{"formula": "HfSeTe", "case": "two-dimensional structure, two layers, turned 180°, Te over Te", "xc": "LDA", "calculated bandgap [eV]": 0.00}
{"formula": "Ni2RuPdGe2Si2", "sg": "Pm, no. 6", "case": "2 + 2 superlattice", "xc": "MACE-MPA-0 (machine-learned potential)", "volume [Å³ per atom]": 13.9}
{"formula": "Pb2Sn2SSe3", "sg": "Pm, no. 6", "case": "2 + 2 superlattice", "xc": "rev-vdW-DF2", "hole conductivity effective mass (directional harmonic mean) [m_e]": 0.212}
{"formula": "In2CuAg5", "sg": "Pmm2, no. 25", "xc": "PW91", "calculated bandgap [eV]": 0.00}
{"formula": "BiLiCs2", "sg": "Cmcm, no. 63", "xc": "PBE", "electron band mass [m_e]": 0.14}
{"formula": "Ni2Co2Si3Ge", "sg": "Pm, no. 6", "case": "1 + 1 superlattice", "xc": "PBE", "DOS within ~0.4 eV of E_F [states/eV per atom]": 0.382}
{"formula": "GaS", "case": "two-dimensional structure", "xc": "r2SCAN+D3(BJ)", "E_form [eV per atom]": -0.78}
{"formula": "TiNbSrBaO6", "sg": "P4mm, no. 99", "case": "1 + 1 superlattice", "xc": "PBEsol", "DOS within ~0.4 eV of E_F [states/eV per atom]": 0.197}
{"formula": "GaInSeS", "sg": "P21, no. 4", "case": "2 + 2 superlattice", "xc": "PET-OMAD-S (machine-learned potential)", "polycrystalline shear modulus in the Voigt-Reuss-Hill approximation [GPa]": 19.88, "Young's modulus (Voigt–Reuss–Hill average) [GPa]": 48.80, "isotropic Poisson ratio (VRH)": 0.228, "longitudinal sound velocity v_l (polycrystalline) [km/s]": 3.224, "transverse elastic wave velocity in the polycrystal [km/s]": 1.915, "Debye temperature (elastic) [K]": 223.2}
{"formula": "PtFeNi6", "sg": "R-3m, no. 166", "case": "2 + 2 superlattice", "xc": "EAM (force field)", "volume [Å³ per atom]": 11.2}
{"formula": "WMoO6", "sg": "P21/m, no. 11", "case": "2 + 2 superlattice", "xc": "PBE", "E_form [eV per atom]": -2.04}
{"formula": "PdCo", "sg": "P-6m2, no. 187", "xc": "PBE+D2", "net magnetization [Bohr magnetons per atom]": 1.12, "measured": "PdCo (alloy, Fm-3m): saturation moment per atom 1.165 μB (magnetic induction)"}